DFT-r2SCAN predicts that PdAg5 in Cmmm has an energy of formation of -0.05 eV/atom.
DFT-r2SCAN gives LaZn5 in P6/mmm a bulk modulus of 81 GPa.
OFR2 predicts that Fe8Ga in I4/mmm has a volume of 11.3 Å³/atom.
DFT-HSE06 gives orthorhombic perovskite calcium hafnium oxide a calculated least direct gap of 6.15 eV and a calculated band gap with spin-orbit coupling of 6.09 eV.
Eliashberg theory (on r²SCAN's linear response, with PBEsol's spin-orbit correction) predicts that TaNbB in Cmcm (spin-orbit: if heavy) has a superconducting temperature by isotropic Eliashberg theory in r2SCAN, with any correction for spin-orbit coupling of 0.4 K, a superconducting temperature by anisotropic Eliashberg theory in r2SCAN, with any correction for spin-orbit coupling of 0.5 K, an electron-phonon coupling λ of 0.40, a logarithmic mean energy of the phonons that couple in r2SCAN, with any correction for spin-orbit coupling of 22.1 meV, a Sommerfeld coefficient γ in r2SCAN, with any correction for spin-orbit coupling of 5.63 mJ/(mol K²) and a London penetration depth without defects in r2SCAN, with any correction for spin-orbit coupling of 42 nm.
r²SCAN+rVV10 gives Sn3S4 in C2/m a lattice thermal conductivity in its best direction at 300 K by the Boltzmann equation in r2SCAN of 2.20 W/(m K).
r²SCAN+rVV10 predicts that an In3AlBi4(210) slab in P-43m has a surface energy of 0.55 J/m2.
AMSET without the carriers' screening of phonons (r²SCAN's bands fitted to HSE06's, with spin-orbit coupling) predicts that SrSn2O3 in Pnma has a mobility of holes at 600 K by AMSET of 6 cm²/(V s), a peak power factor with holes at 600 K by AMSET of 3.8 μW/(cm K²), a Seebeck coefficient with 10¹⁹ holes per cm³ at 600 K by AMSET of 398 μV/K, a peak figure of merit with holes at 600 K for an assumed lattice of 0.20, a mobility of holes at 600 K by AMSET along the second-best axis of 6 cm²/(V s) and a rate at which polar phonons scatter holes in the pure crystal at 600 K of 297.6 per ps.
r²SCAN+rVV10 predicts that a HfSnS3(100) slab in Pnma has a surface energy of 0.33 J/m2.
r²SCAN+rVV10 predicts that olivine-type Mg2SiS4 in Pnma has a shear modulus of 34 GPa and a Young's modulus of 87 GPa.
r²SCAN+rVV10 gives Cu3SbSe4 in I-42m a shear modulus of 23 GPa and a Young's modulus of 63 GPa. When it is measured, the shear modulus is 19 GPa (298 K) and the Young's modulus is 53 GPa (298 K).
r²SCAN, with a whole hole predicts that CuMnO3F in C2/m has a cross-section at the first peak of the O K edge with a whole hole of 0.971 Mb.
r²SCAN+rVV10 predicts that Hg3Bi4Sb2 in P-1 has a net moment of 0.00 μB/atom.
r²SCAN+U predicts that ZnCrP2O7 in P2_1/c (remark: the magnetic order is undecided) has a net moment of 0.00 μB/atom.
optB86b-vdW gives HgAs2 in P6_3/mmc a net moment of 0.00 μB/atom.
r²SCAN+rVV10 with the gap of HSE06, with independent particles predicts that LiSr4B3N6 in Im-3m has a highest principal long-wave refractive index of 1.98 and an energy of the single oscillator that stands for its dispersion of 8.3 eV.
DFT-r2SCAN gives foordite tin niobate a volume of 13.0 Å³/atom. Measurements on SnNb2O6 (C2/c) find a volume of 12.87 Å³/atom (diffraction).
DFT-r2SCAN predicts that the (0001) surface of MoRu3 in P-6m2 has a surface energy of 2.44 J/m2.
DFT-r2SCAN gives Ge3As2O9 in P6_3/m a bulk modulus of 25 GPa.
DFT-r2SCAN predicts that Sr2Ti6O13 in C2/m has a density of 4.33 g/cm³, an energy above competing phases of 8 meV/atom and a cohesive energy of 6.62 eV/atom.
phonons alone in r²SCAN, at 300 K gives ScRu2Al in P4/mmm a mean free path of electrons at 300 K in r2SCAN, with any correction for spin-orbit coupling of 6.2 nm and a phonon-limited resistivity at 300 K of 13.10 μΩ cm.
DFT-HSE06 gives BiWAsO6 in Amm2 a calculated band gap of 3.64 eV.
DFT-r2SCAN gives Ge3Te4 in Cmmm a shear modulus of 20 GPa and a Young's modulus of 52 GPa.
ensemble Monte Carlo (on r²SCAN's valleys corrected by HSE06) gives In2AlN3 in Cmc2_1 (bands: hse06, direction: fastest, kelvin: 300, field: 100, length: 50) a mean velocity of electrons over their first 50 nm at 100 kV/cm of 2.50 10⁷ cm/s and an electron mobility along the field by Monte Carlo of 1600 cm²/(V s).